Simulation summary

Q: What does HSE06@PBE give for Sb2S3 [C2/m]?
A: The calculated lowest direct bandgap is 1.420 eV.
In the lab, Sb2S3 (Pnma) shows a smallest direct gap of 1.72 eV (single crystal, direct, optical absorption).

Task: estimate the r2SCAN+rVV10 result for a film, in (110) orientation, of indium antimonide (thickness ~9 Å, P replacing the outermost Sb atoms).
Answer: calculated lowest direct bandgap 0.790 eV

Task: estimate the HSE06@PBE result for trigonal CaCd$_2$As$_2$ [P-3m1].
Answer: calculated lowest direct bandgap 0.806 eV

Task: estimate the HSE06@PBE result for the rhombohedral ordered Cs$_{0.5}$Na$_{0.5}$Cl (11-20) surface [R-3m] (thickness t = 8.9 Å).
Answer: calculated lowest direct bandgap 5.694 eV

Task: estimate the HSE06@PBE result for the rhombohedral ordered Ca$_{0.5}$Sr$_{0.5}$F$_2$ (11-20) surface [R-3m] (thickness t = 7.9 Å).
Answer: calculated lowest direct bandgap 7.619 eV

Q: What does r2SCAN+D3(BJ)-ATM give for the (100) surface of orthorhombic MgGeN2 [Pna21] (11.0 Å film)?
A: The calculated lowest direct bandgap is 1.827 eV.
When MgGeN2 (Pna21) is measured, the band gap is 4.28 eV (film, optical transmittance).

Task: estimate the DFT-LDA result for the monoclinic Al$_4$GeO$_8$ (001) surface [C2/m] (thickness t = 7.6 Å).
Answer: calculated lowest direct bandgap 1.863 eV

Task: estimate the DFT (PBEsol) result for the trigonal SrMg$_2$Bi$_2$ (11-20) surface [P-3m1] (thickness t = 4.8 Å).
Answer: calculated lowest direct bandgap 1.263 eV

Q: What does r2SCAN meta-GGA give for a sheet of PbSnO2 [P4mm] (3 layers) (remark: doubtful: the gap is so narrow that the bands may be crossed or inverted)?
A: The calculated lowest direct bandgap is 0.068 eV.

Q: What does HSE06 hybrid DFT give for the monoclinic TaVO$_5$ (010) surface [P2$_1$/m] (thickness t = 9.3 Å)?
A: The calculated lowest direct bandgap is 2.640 eV.

Q: What does DFT (PBE) give for the orthorhombic AuInAsCl (100) surface [Pmn2$_1$] (thickness t = 4.1 Å)?
A: The calculated lowest direct bandgap is 1.135 eV.

Q: What does HSE06@PBE give for an ultrathin sheet of trigonal ZrSSe [P3m1] (3L) (remark: doubtful: differences from other cells or methods may come from unequal k-meshes, smearings or other settings)?
A: The calculated lowest direct bandgap is 2.198 eV.

Q: What does HSE06@PBE give for orthorhombic InAl$_2$Sb$_3$ [Imm2]?
A: The calculated lowest direct bandgap is 1.444 eV.

Task: estimate the HSE06 hybrid DFT result for the (11-20) surface of KYS2 [R-3m] (8.1 Å film).
Answer: calculated lowest direct bandgap 3.537 eV

Q: What does MS2 give for monoclinic Pb$_5$SnSe$_6$ [C2/m] (remark: doubtful: the gap is so narrow that the bands may be crossed or inverted)?
A: The calculated lowest direct bandgap is 0.038 eV.

Task: estimate the HSE06@PBE result for the rhombohedral PbCdSeTe (11-20) surface [R3m] (thickness t = 8.7 Å).
Answer: calculated lowest direct bandgap 2.385 eV

Task: estimate the DFT (PBEsol) result for NaCl-type potassium hydride.
Answer: calculated lowest direct bandgap 3.248 eV

Q: What does revPBE give for a film, in (100) orientation, of silica (~10 Å thick)?
A: The calculated lowest direct bandgap is 4.742 eV.

Task: estimate the rev-vdW-DF2 result for a film, in (001) orientation, of Rb$_2$CaH$_4$ (~15 Å thick).
Answer: calculated lowest direct bandgap 3.138 eV

Q: What does r2SCAN meta-GGA give for the orthorhombic ordered InP$_{0.8}$As$_{0.2}$ (100) surface [Imm2] (thickness t = 6.4 Å)?
A: The calculated lowest direct bandgap is 1.127 eV.

Q: What does DFT-LDA give for the tetragonal ordered InAs$_{0.6}$Sb$_{0.4}$ (100) surface [I-4m2] (thickness t = 8.9 Å)?
A: The calculated lowest direct bandgap is 0.550 eV.
Measurements on InAs0.6Sb0.4 (random alloy without CuPt ordering, F-43m) find a band gap of 0.12 eV (film, 13 K, photoluminescence).

Task: estimate the DFT (PBE) result for rhombohedral BiSbTe$_3$ [R3m] (remark: doubtful: the gap is so narrow that the bands may be crossed or inverted).
Answer: calculated lowest direct bandgap 0.079 eV

Task: estimate the DFT (PBEsol) result for the (110) surface of zinc-blende GaP [F-43m] (5.8 Å film).
Answer: calculated lowest direct bandgap 0.796 eV
Measurements on bulk GaP (F-43m) find a smallest direct gap of 2.78 eV (E0 end point of the alloy series).

Q: What does DFT (PBE) give for the rhombohedral K$_4$BePAs (11-20) surface [R3m] (thickness t = 11.3 Å)?
A: The calculated lowest direct bandgap is 0.567 eV.